At the LAK level, HfMoN2 (P-3m1, #164) (remark: doubtful: it includes the strain energy of another functional's geometry) shows a formation energy per atom of -0.91 eV per atom.
At the r²SCAN level, NbW2Si6 (C2/m, #12) (remark: doubtful: it includes the strain energy of another functional's geometry) shows a formation energy per atom of -0.35 eV per atom.
According to GGA-PBEsol, SiC (P-6m2) (remark: doubtful: it includes the strain energy of another functional's geometry) has a formation energy per atom of 0.97 eV per atom. Experiment gives SiC (F-43m) a formation enthalpy of -73.1 kJ/mol (give or take 0.033, at 298 K).
At the MACE-MPA-0 (machine-learned potential) level, tetragonal calcium titanate (I4/mcm, #140) shows a formation energy per atom of -3.28 eV per atom. In the lab, CaTiO3 (perovskite, Pnma) shows a formation enthalpy of -1661 kJ/mol (298.15 K).
At the MACE-MPA-0 (machine-learned potential) level, AgPtCu6 (P-6m2, #187) shows a formation energy per atom of -0.03 eV per atom.
At the PET-OMAD-S (machine-learned potential) level, CaZn2Si2 (P4/nmm, #129) shows a formation energy per atom of -0.31 eV per atom.
At the AM05 level, Ba2NiMoSe6 (Fm-3m, #225) (remark: doubtful: it includes the strain energy of another functional's geometry) shows a formation energy per atom of -0.79 eV per atom.
According to PET-OMat-S (machine-learned potential), InCoTeSe (P3m1) has a formation energy per atom of -0.21 eV per atom.
According to MACE-MPA-0 (machine-learned potential), Ba2OsGaO6 (Fm-3m) (remark: not the ground state) has a formation energy per atom of -2.10 eV per atom.
According to PET-OMat-S (machine-learned potential), Sc2GaN3 (P-3m1) has a formation energy per atom of -1.31 eV per atom.
According to optB88-vdW, Ta2NbTiSi4 (Pmm2) (remark: doubtful: it includes the strain energy of another functional's geometry) has a formation energy per atom of -0.25 eV per atom.
At the r2SCAN+SOC level, In2AlN3 (C2/m, #12) (remark: doubtful: it includes the strain energy of another functional's geometry) shows a formation energy per atom of -0.24 eV per atom.
According to DFT-LDA, ordered Sn0.125Ge0.875Se (Cm, #8) (remark: doubtful: it includes the strain energy of another functional's geometry) has a formation energy per atom of -0.20 eV per atom.
At the GGA-PBE level, Sm3FeGaS7 (P63, #173) shows a formation energy per atom of -1.77 eV per atom.
According to GGA-PBE, PdNiSi4 (R-3m, #166) (remark: doubtful: it includes the strain energy of another functional's geometry) has a formation energy per atom of -0.22 eV per atom.
At the SevenNet-0 (machine-learned potential) level, SrCaTi2O6 (Imm2, #44) shows a formation energy per atom of -3.17 eV per atom.
According to GGA-PBE, Nb4FeGeSi2 (I4/mcm, #140) has a formation energy per atom of -0.50 eV per atom.
According to PET-OMAD-S (machine-learned potential), BiScTa2Se8 (P2) (remark: doubtful: it includes the strain energy of another functional's geometry) has a formation energy per atom of -0.81 eV per atom.
According to DFT-LDA, CuGaO2 (copper gallium oxide) (P3m1, #156) (remark: doubtful: it includes the strain energy of another functional's geometry) has a formation energy per atom of -1.35 eV per atom.
At the GGA-PBE level, Hf2W2NbN5 (Cm, #8) (remark: doubtful: it includes the strain energy of another functional's geometry) shows a formation energy per atom of -0.85 eV per atom.
According to MACE-MPA-0 (machine-learned potential), Sc2GeSiO7 (Cm, #8) has a formation energy per atom of -3.02 eV per atom.
According to r²SCAN, CsInSe (Cmcm) has a formation energy per atom of -0.59 eV per atom.
At the r²SCAN level, SnGe2Te3 (Cm, #8) (remark: doubtful: it includes the strain energy of another functional's geometry) shows a formation energy per atom of -0.09 eV per atom.
At the GGA-PBE level, PbSnMgS3 (I4mm) (remark: doubtful: it includes the strain energy of another functional's geometry) shows a formation energy per atom of -0.73 eV per atom.